Computed values

Task: estimate the PBEsol result for YInSc5N7 [Cm].
Answer: me* 0.30 m_0

Task: estimate the PW91 result for rhombohedral AlGaIn₂O₆ [R3].
Answer: me* 0.22 m_0

Task: estimate the PBE result for triclinic Ge₃SnSi₂N₈ [P1].
Answer: me* 0.25 m_0

Task: estimate the PBEsol result for In4AlP4As [Cm].
Answer: me* 0.06 m_0

Q: What does r2SCAN give for rhombohedral ScSbSe₂Te [R3m] (remark: doubtful)?
A: The me* is 0.53 m_0.

Q: What does LDA give for monoclinic Ga₅InSe₄S₂ [Cm]?
A: The me* is 0.11 m_0.

Q: What does r2SCAN+D3(BJ) give for a freestanding sheet of trigonal SiSSe [P3m1] (2-layer-thick film)?
A: The me* is 0.26 m_0.

Q: What does PBEsol give for monoclinic Zn₅S₃Te₂ [C2]?
A: The me* is 0.12 m_0.

Q: What does PBE give for Y2ScAlN4 [R3m] (remark: doubtful: the gap is so narrow that the bands may be inverted)?
A: The me* is 0.25 m_0.

Task: estimate the revPBE+D3(BJ) result for trigonal In₂SeS [P3̄m1].
Answer: me* 0.11 m_0

Q: What does rev-vdW-DF2 give for a freestanding sheet of monoclinic aluminum monoselenide (AlSe) [C2/m] (2-layer-thick film)?
A: The me* is 0.38 m_0.

Q: What does PBEsol+D3 give for a sheet of α-MgCl2 [R-3m] (3 layers)?
A: The me* is 1.04 m_0.

Q: What does rev-vdW-DF2 give for monoclinic bismuth(III) sulfide (Bi₂S₃) [C2/m]?
A: The me* is 0.21 m_0.
When Bi2S3 (Pnma) is measured, the electron mass is 0.76 m_e (polycrystal, 3.4e+19 carriers per cm³, 295 K).

Q: What does PBE give for monoclinic SnGe₄STe₄ [Cm]?
A: The me* is 0.17 m_0.

Q: What does GLLB-SC give for a freestanding sheet of monoclinic PtSnS₂Se₂ [P2/m] (2-layer-thick film)?
A: The me* is 1.21 m_0.

Q: What does LDA give for zincblende scandium nitride (remark: doubtful)?
A: The me* is 0.83 m_0.

Task: estimate the RPBE+D3 result for monoclinic Bi₂Sb₂Se₃Te₃ [Cm] (remark: doubtful: the gap is so narrow that the bands may be inverted).
Answer: me* 0.14 m_0

Task: estimate the PBEsol+D3(BJ) result for monoclinic Ga₃AlIn₂N₆ [Cm].
Answer: me* 0.14 m_0

Task: estimate the PBEsol+U result for BaSrZrTiO6 [F-43m].
Answer: me* 0.62 m_0

Q: What does PBE give for monoclinic Ge₄S₃Se₅ [C2]?
A: The me* is 1.69 m_0.

Task: estimate the LDA result for a freestanding sheet of trigonal GaInSSe [P3m1] (2-layer-thick film).
Answer: me* 0.16 m_0

Task: estimate the rev-vdW-DF2 result for triclinic lead oxalate (PbC₂O₄) [P1̄].
Answer: me* 1.81 m_0

Task: estimate the LDA result for a freestanding sheet of trigonal platinum disulfide (PtS₂) [P3̄m1] (4-layer-thick film).
Answer: me* 0.35 m_0

Q: What does rev-vdW-DF2 give for a freestanding sheet of monoclinic SnGeBi₄Te₈ [C2/m] (1-layer slab)?
A: The me* is 0.10 m_0.